Calculated properties

GeSiO$_{3}$ (Pm$\bar{3}$m, cubic) by HSE → calculated band gap 3.53 eV
In4GeO8 (C2/m) by HSE06@PBE → calculated band gap 2.63 eV
monoclinic AlNbO4 (C2/m), -4.5% biaxial strain in the (001) plane, other dimensions held by GGA-PBEsol → calculated band gap 3.61 eV
Cr$_{2}$WMoN$_{4}$ (P3m1, trigonal), P3m1 chemical order, 4% hetero-pairs by DFT-LDA → calculated band gap 0.00 eV
BiMn$_{2}$ScO$_{6}$ (R3, rhombohedral), (0001) biaxial strain, ε = -0.8% by HSE → calculated band gap 0.73 eV
Pt$_{3}$NiSi$_{4}$ (Pm, monoclinic) by AM05 → calculated band gap 0.00 eV
Au2NdGe2 (I4/mmm, #139), cell parameters taken from NdAu2Si2 by rSCAN → calculated band gap 0.00 eV
AgGaSeTe (Cc), -2.4% biaxial strain in the (001) plane by HSE06@PBE → calculated band gap 1.20 eV
Ba$_{2}$LaNbO$_{6}$ (C2/m, monoclinic), (001) biaxial strain, ε = -1.2% by r²SCAN → calculated band gap 3.59 eV
TePF (P$\bar{6}$m2, hexagonal) by r2SCAN+rVV10 → calculated band gap 0.00 eV
WMo$_{3}$S$_{8}$ (Pmm2, orthorhombic), (001) biaxial strain, ε = +0.8% by HSE06@PBE → calculated band gap 1.32 eV
CaCd$_{2}$P$_{2}$ (P$\bar{3}$m1, trigonal), ε_[11$\bar{2}$0] = -1.6%, uniaxial by HSE06@PBE → calculated band gap 1.65 eV; vs measured: unstrained CaCd2P2 (P-3m1): band gap 1.58 eV (powder, photoluminescence)